First-principles data

YScN2 in C2/m, +0.8% uniaxial strain along [100]; SevenNet-0 (machine-learned potential); volume 13.3 Å³/atom
Nb2CrCo3 in P63/mmc; PET-OMat-S (machine-learned potential); volume 12.9 Å³/atom
cubic SrRuO3 in Pm-3m; MACE-MPA-0 (machine-learned potential); volume 12.6 Å³/atom; vs experiment: SrRuO3 (Pnma): volume 12.08 Å³/atom (diffraction)
tetragonal Pb₂ZrHfO₆ in P4mm; MACE-MPA-0 (machine-learned potential); volume 14.9 Å³/atom
monoclinic Ag₃Cu₃Sn₂ in Pm, -0.75% biaxial strain in the (001) plane; PET-OMAD-S (machine-learned potential); volume 16.0 Å³/atom
tetragonal CaPbHfTiO₆ in I4̄, -2% biaxial strain in the (110) plane; GGA-PBE; volume 12.5 Å³/atom
trigonal YScInN₃ in P3m1; TPSS; volume 13.0 Å³/atom
trigonal RuNbN₂ in P3m1, at 10 GPa; r²SCAN; volume 11.5 Å³/atom